Calculated properties

At the PET-OMAD-S (machine-learned potential) level, SrPbHf$_{2}$O$_{6}$ [Imm2] shows a lowest zone-centre optic mode frequency (negative when imaginary) of 38.54 cm-1.
At the MACE-MPA-0 (machine-learned potential) level, In2Ga2AsP2Sb [P2] (+2% biaxial strain in the (100) plane, other dimensions held) shows a lowest zone-centre optic mode frequency (negative when imaginary) of 58.55 cm-1.
At the DFT-PBEsol level, LaS$_{2}$ [C2/m] shows a lowest zone-centre optic mode frequency (negative when imaginary) of 70.53 cm-1, a mean clamped-ion dielectric constant of 7.608 and an isotropically averaged refractive index n(λ → ∞) of 2.758.
According to PET-OMAD-S (machine-learned potential), GeSbAs$_{2}$ [Cm] has a lowest zone-centre optic mode frequency (negative when imaginary) of 81.47 cm-1.
According to r²SCAN+D3(BJ)-ATM, AgRhS$_{2}$ [P-3m1] has a lowest zone-centre optic mode frequency (negative when imaginary) of 36.59 cm-1.
At the DFT-PBEsol level, Nb$_{3}$Co$_{2}$In$_{3}$ [P-62m] shows a lowest zone-centre optic mode frequency (negative when imaginary) of 94.75 cm-1.
According to HSE12s, RuPt$_{2}$Zn [P4/mmm] has a lowest zone-centre optic mode frequency (negative when imaginary) of 101.0 cm-1.
At the PET-MAD-S 1.6 (machine-learned potential) level, rutile SnO2 [P42/mnm] shows a lowest zone-centre optic mode frequency (negative when imaginary) of 116.6 cm-1.
At the EAM (force field) level, TiCuAl [Imma] shows a lowest zone-centre optic mode frequency (negative when imaginary) of -35.35 cm-1.
At the hybrid DFT (HSE06) level, Pb4SSeTe2 [R3m] shows a lowest zone-centre optic mode frequency (negative when imaginary) of 26.46 cm-1.
At the rev-vdW-DF2 level, ε-InSe shows a lowest zone-centre optic mode frequency (negative when imaginary) of 13.65 cm-1, a mean κ$_{lat}$ (T = 300 K) of 5.964 W m-1 K-1, a 300 K lattice thermal conductivity (LTC) transverse to the c axis of 8.379 W m-1 K-1, a lattice thermal conductivity in the c direction at 300 K of 1.132 W m-1 K-1 and a Tr(κ$_{L}$)/3 at 300 K with zero isotopic mass variance of 6.069 W m-1 K-1. In experiments on InSe (R3m), the thermal conductivity is 8.5 W/(m K) (in the basal plane, 295 K, beam-offset time-domain thermoreflectance). In experiments on InSe (γ, R3m), the thermal conductivity is 0.76 W/(m K) (along c).
At the HSE06+D3(BJ) level, BrF$_{5}$ [Cmc2$_{1}$] (at 3 GPa) shows a lowest zone-centre optic mode frequency (negative when imaginary) of -45.82 cm-1.